DFT results

Nb4SiGeC2 (space group P-6m2)
functional: r2SCAN
volume: 14.1 Å³/atom

Ti-Ta-Sn compound Ti2TaSn (space group Ama2)
functional: r2SCAN
volume: 18.1 Å³/atom

GaAl6P2As5 (space group R3m)
functional: WC
volume: 22.4 Å³/atom

Sc-Ir-Zn compound Sc3Ir2Zn (space group P4/mmm)
functional: PBEsol
volume: 16.8 Å³/atom

CdGa2Te2Se2 (space group C2)
functional: HSE06
volume: 29.6 Å³/atom

beryllium aluminum telluride (BeAl2Te4) (space group I-4)
functional: PBEsol
volume: 28.1 Å³/atom

RbCd4P2Sb (space group R-3m)
functional: r2SCAN
volume: 27.5 Å³/atom

Heusler MnCo2Si (space group Fm-3m), +3% (110) biaxial strain
functional: HSE06
volume: 11.4 Å³/atom
lab value: unstrained MnCo2Si (Fm-3m): volume = 11.09 Å³/atom (diffraction)